Task: estimate the PBEsol result for La4PdNiO8 (space group C2/m) (remark: not the ground state).
Answer: magnetization M 0.08 μB/atom

Q: What does PBE give for Al₆Cu₂Rh (space group C2/m) (+1% uniaxial strain along [100]) (remark: doubtful)?
A: The DOS within ~0.2 eV of E_F is 0.278 states/eV per atom.

Task: estimate the optB88-vdW result for ReTi₃S₅Se₃ (space group P3m1).
Answer: DOS within ~0.4 eV of E_F 0.424 states/eV per atom

Q: What does PET-OMat-S (machine-learned potential) give for Ga (space group Cmce) (+2% uniaxial strain along [010], other dimensions held)?
A: The lowest zone-centre optic mode frequency (negative when imaginary) is 58.58 cm^-1.

Task: estimate the HSE06@PBE result for a freestanding sheet of BiSb₃Se₆.
Answer: EA 4.68 eV

Task: estimate the PBEsol result for MoV₂NbSe₆ (space group R3) (remark: doubtful).
Answer: magnetization M 0.17 μB/atom

Q: What does PW91 give for rocksalt tin antimonide?
A: The cell volume per atom is 29.4 Å3/atom.
Experimentally, it has a volume of 28.79 Å³/atom (diffraction).

Q: What does rSCAN give for Hf₃TaSi₃Ge (space group Pm) (remark: doubtful: it includes the strain energy of another functional's geometry)?
A: The ΔH_f is -0.69 eV atom⁻¹.

Q: What does PET-OMat-S (machine-learned potential) give for PtV₆Si (space group Pm-3) (-2.25% biaxial strain in the (001) plane, other dimensions held) (remark: without LO-TO splitting)?
A: The maximum zone-center phonon frequency (no LO-TO splitting) is 359 cm^-1.

Task: estimate the PBEsol result for TiTa₂Si₆ (space group C222) (-1% uniaxial strain along [010]).
Answer: DOS within ~0.2 eV of E_F 0.231 states/eV per atom, strain energy per atom 1.699 meV/atom and longitudinal stress in uniaxial tension (+) or compression (−) -3.778 GPa

Q: What does PBEsol give for ordered CdSe₀.₅Te₀.₅ (space group P3m1)?
A: The cell parameter a is 4.443 angstrom, the unit-cell edge length c is 7.273 angstrom, the density is 5.762 g cm⁻³ and the mean distance to the closest neighbouring atom is 2.679 angstrom.

Task: estimate the PET-MAD-S 1.6 (machine-learned potential) result for IrW₃Ti₄Si₈ (space group Pm) (+1% uniaxial strain along [010]) (remark: doubtful: it relaxed to a cell whose proportions differ from the given one's by over 8%).
Answer: strain energy per atom 0.364 meV/atom and longitudinal stress in uniaxial tension (+) or compression (−) 0.692 GPa